Simulation summary

r2SCAN+rVV10 run on 3R-MoSe₂ finished: calculated Eg = 0.96 eV [expt.: MoSe2 (R3m): optical gap = 1.54 eV (nanostructure, 1 layer, photoluminescence)]
GAM run on B₃N₂P (I-4m2, #119), uniaxial [110] strain of -0.8% finished: calculated minimum direct band gap = 1.781 eV
r2SCAN+SOC run on CaYCu₂Ga₄ (Amm2, #38) finished: E_form = -0.50 eV atom⁻¹
PBEsol run on InSnSb2 (Cmmm), on the lattice of AuSnSb2 finished: lowest Γ-point phonon frequency excluding acoustic modes (imaginary reported as negative) = 21.71 cm^-1
TM run on NbNiAl (F-43m, #216) finished: E_form = -0.29 eV atom⁻¹
BLYP run on Na₂Pd₃O₄ (Immm, #71), uniaxial [001] strain of -2% finished: mean atomic volume = 13.0 Å^3/atom
PET-OMAD-S (machine-learned potential) run on Sc2S2Te (Immm), +3% biaxial strain in the (100) plane finished: mean atomic volume = 25.2 Å^3/atom
PBEsol run on CsPbBr₂Cl (Cmc2₁, #36) finished: average ε∞ = 4.112, orientationally averaged refractive index in the long-wavelength limit = 2.028
MACE-MPA-0 (machine-learned potential) run on RhPdNi₂Ge₂ (P4mm, #99) finished: lowest Γ-point phonon frequency excluding acoustic modes (imaginary reported as negative) = 93.00 cm^-1
SCAN0 run on ordered Zn₀.₅Cd₀.₅Se (P-4m2, #115) (remark: doubtful: it includes the strain energy of another functional's geometry) finished: energy of mixing ΔE_mix (reference states: ZnSe and CdSe, both in space group F-43m) = 13.93 meV atom⁻¹
HSE12s run on LuRuSn (P4/nmm, #129), keeping the LaRuSn lattice finished: calculated Eg = 0.00 eV
PBEsol run on TaNb₂Hg₆In₃ (Cmmm, #65) finished: mean atomic volume = 21.5 Å^3/atom
r2SCAN run on BaPbNb2O6 (Fm-3m), at 7.5 GPa finished: lattice constant a = 8.059 Å, mass density = 7.947 g/cm³, average nearest-neighbor distance = 2.182 Å, average of the 12 shortest interatomic distances from the Pb site = 2.849 Å
PBEsol run on Al4TiSnO10 (Amm2) finished: E_form = -2.79 eV atom⁻¹
PET-OMAD-S (machine-learned potential) run on In₂AlBAs₄ (Amm2, #38) finished: lowest Γ-point phonon frequency excluding acoustic modes (imaginary reported as negative) = 42.14 cm^-1
PBEsol run on Ba₃Lu₄O₉ (R3, #146), uniaxial [1-100] strain of +1.5% finished: mean atomic volume = 16.0 Å^3/atom [expt.: unstrained Ba3Lu4O9 (R3): volume = 16.24 Å³/atom (diffraction)]